First-principles data

PBE0 run on C8H8N18O8 (P-1, triclinic), +2% equibiaxial strain in (001), other strain components zero finished: computed smallest direct gap = 3.787 eV
SCAN run on Hg2Mg3S4Se (R3m), +1.5% shear strain between [11-20] and [0001] finished: computed smallest direct gap = 0.796 eV
DFT-PBEsol run on As3 Sb1 Te6 (P2_1/m, monoclinic), +2.4% (001) biaxial strain (remark: doubtful: it relaxed to a cell whose proportions differ from the given one's by over 8%) finished: computed smallest direct gap = 0.362 eV
DFT-PBEsol run on BaAg2GeS3Se (P21) finished: computed smallest direct gap = 0.437 eV
DFT-r2SCAN run on Ag2 S4 Si1 Zn1 (Pc, monoclinic), +3% [010] uniaxial strain finished: computed smallest direct gap = 2.337 eV; vs expt.: unstrained Ag2 S4 Si1 Zn1 (Pc): optical gap 3.28 eV
DD-RSH-CAM run on C4H15B11Br6Sn (P-1) finished: computed smallest direct gap = 6.561 eV
DFT-PBEsol run on Ga1 In1 N2 (P3m1, trigonal) finished: computed smallest direct gap = 0.208 eV; vs expt.: In0.5Ga0.5N (alloy, wurtzite, P63mc): band gap 1.75 eV (film, 295 K, optical absorption)
DFT-HSE06 run on O4 Pb1 W1 (I4_1/a, tetragonal), with the lattice vectors of CaWO4 finished: computed smallest direct gap = 3.794 eV; vs expt.: unstrained O4 Pb1 W1 (scheelite, I41/a): band gap 3.9 eV
DFT-HSE06 run on Ag2 Al1 Ga1 S4 (I-42m, tetragonal) finished: computed smallest direct gap = 2.238 eV
DFT-PBEsol run on Ge3 Ru2 (R-3c, rhombohedral), +1% equibiaxial strain in (10-10), other strain components zero (remark: doubtful: the gap is so narrow that the bands may be crossed or inverted) finished: computed smallest direct gap = 0.280 eV; vs expt.: unstrained Ge3 Ru2 (high-temperature, P-4c2): band gap 0.34 eV (thermal gap)
DFT-HSE06 run on Au1 Ga3 O6 (P-1, triclinic) finished: computed smallest direct gap = 3.246 eV
DFT-HSE06 run on Cd3 Hg1 Te4 (Amm2, orthorhombic) finished: computed smallest direct gap = 0.982 eV; vs expt.: Cd0.75Hg0.25Te (alloy, F-43m): optical gap 1.03 eV (film, electrodeposited, annealed at 300 C, optical absorption)
DFT-PBEsol run on Be2 F5 K1 (C2, monoclinic) finished: computed smallest direct gap = 7.312 eV
HSE06+D3 run on rhombohedral InSe, +2.4% (10-10) biaxial strain finished: computed smallest direct gap = 1.234 eV, energy relative to the unstrained cell = 4.451 meV/atom, mean in-plane stress, positive in tension = 0.949 GPa; vs expt.: unstrained InSe (rhombohedral, R3m): smallest direct gap 1.35 eV
DFT-r2SCAN run on Cd3 S1 Te2 (Imm2, orthorhombic), -3% equibiaxial strain in (001), other strain components zero finished: computed smallest direct gap = 1.084 eV
optB88-vdW run on C2H12B2N2 (P21/c) finished: computed smallest direct gap = 6.392 eV
GW (G₀W₀@PBE) run on C1 N1 Na1 O1 (R3m, rhombohedral), at 12 GPa finished: computed smallest direct gap = 8.077 eV
SCAN0 run on alpha-HgS finished: computed smallest direct gap = 3.435 eV; vs expt.: band gap 2.0 eV (α (cinnabar, hexagonal))
LDA+SOC run on chalcopyrite LiInTe2 finished: computed smallest direct gap = 1.050 eV; vs expt.: band gap 1.46 eV (chalcopyrite)
HSE06@PBE run on BaPbZr2O6 (Amm2) finished: computed smallest direct gap = 5.181 eV
B3LYP run on Ce2 Hf1 O6 (P-3m1, trigonal), -3% strain along the [0001] axis, no transverse cell relaxation finished: computed smallest direct gap = 3.592 eV
DFT-HSE06 run on Mg2CdZnTe4 (I-42m), +2% biaxial strain in the (001) plane finished: computed smallest direct gap = 2.309 eV, energy relative to the unstrained cell = 3.267 meV/atom, mean in-plane stress, positive in tension = 0.840 GPa
PBEsol+D3 run on Ga7 In1 S3 Se5 (P3m1, trigonal), at 1.5 GPa finished: computed smallest direct gap = 0.980 eV
evGW@r2SCAN run on Ba1 Li2 O4 Si1 (I-42m, tetragonal) finished: computed smallest direct gap = 7.940 eV, median energy of the optical transitions = 14.31 eV
DFT-r2SCAN run on Ag1 K1 O2 (Pmmm, orthorhombic) finished: computed smallest direct gap = 1.396 eV
SCAN0 run on Ag2 Li1 Se4 Ta1 (I-4, tetragonal) finished: computed smallest direct gap = 3.422 eV
HSE06+D3(BJ) run on C4H4N8 (P2_1/c, monoclinic), at 4 GPa finished: computed smallest direct gap = 3.200 eV
MN15 run on F2 H18 N2 Pd1 Sn6 (C2/m, monoclinic), at 1.5 GPa finished: computed smallest direct gap = 5.240 eV
DFT-PBEsol run on F1 H1 La2 Te2 (P-6m2, hexagonal) finished: computed smallest direct gap = 1.590 eV
HSE12 run on Li1 Mg1 P1 (P4/nmm, tetragonal) finished: computed smallest direct gap = 1.989 eV, shear modulus (Hill average) = 50.40 GPa, Young's modulus (Hill average) = 119.4 GPa, elastic constant C11 = 158.1 GPa, elastic constant C12 = 7.29 GPa, elastic constant C13 = 28.87 GPa
DFT-HSE06 run on Ge1 O8 Si1 Ti2 (I-4m2, tetragonal) finished: computed smallest direct gap = 4.454 eV, median energy of the optical transitions = 8.237 eV
evGW0@r2SCAN run on Ge2H6O2S (Cmcm), -2.25% uniaxial strain along [010] finished: computed smallest direct gap = 5.690 eV